According to DFT (PBEsol), ordered TiTa₀.₅Nb₀.₅C₂ (Pmmm, orthorhombic) has a density of states within about 0.4 eV of the Fermi level of 0.281 states/eV per atom.
According to DFT (r2SCAN), Ta substituting for Mg (site 2 of 2) in β-MgMoO4 (C2/m) (1 in 4) (remark: doubtful) has a largest spin moment on one atom of 0.453 μB.
At the HISS level, Zn replacing Ga in La₄GaSn₃ (Pmm2, orthorhombic) (1/4 substitution) shows a density of states within about 0.4 eV of the Fermi level of 0.653 states/eV per atom.
At the WC level, RbTlBr₃ (R3̄, rhombohedral) shows a calculated widest gap near the Fermi level of 1.646 eV and a calculated gap between filled and empty levels of 0.879 eV.
According to DFT (r2SCAN), Ga replacing Co in Mn₇Co (Fm3̄m, cubic) (1/4 substitution) (remark: doubtful: the cells may be in different spin or electronic states, so their differences needn't come from the stated change) has a density of states within about 0.4 eV of the Fermi level of 0.605 states/eV per atom, a spin polarisation near the Fermi level of -27.03 % and a net spin moment of the cell of 9.328 μB.
According to DFT (r2SCAN), a neutral In-on-Ga antisite (site 1 of 2) in InGa₄AlN₆ (R3, rhombohedral) (24-atom supercell, elemental reference states) has a formation energy of 1.34 eV.
At the DFT (r2SCAN) level, Pb replacing vanadium in L12 VPd₃ (12.5% Pb substitution) (remark: not the ground state) shows a density of states within about 0.4 eV of the Fermi level of 0.810 states/eV per atom, a spin polarisation near the Fermi level of 49.32 %, a net spin moment of the cell of 10.8 μB and a largest spin moment on one atom of 1.923 μB.
As measured, undoped BeO (wurtzite, P63mc) has a band gap of 10.6 eV. At the DFT (PBEsol) level, neutral H at an interstitial site in BeO (P6₃/m, hexagonal) (simulation box of 36 atoms) (remark: doubtful) shows a calculated widest gap near the Fermi level of 2.836 eV.
According to hybrid DFT (HSE06), Mg₃ScNi₄ (P4/mmm, tetragonal) has a density of states within about 0.2 eV of the Fermi level of 0.402 states/eV per atom.
According to DFT (r2SCAN), the (101̄1) Ti₇Sn₄ surface (R3̄m, rhombohedral) (14.3 Å thick) has a mean distance to the nearest neighbour of 2.762 Å, a distance between the film's outermost nuclei of 12.91 Å and a shortest distance between two atoms of 2.701 Å.
According to optPBE-vdW, the (112̄0) ordered CdS₀.₆Te₀.₄ surface (R3m, rhombohedral) (6.4 Å thick) has an electron affinity of 4.27 eV.
According to AM05, the (100) surface of Tl2HgGeTe4 (I-42m) (12.5 Å film) has an ionization potential of 5.03 eV.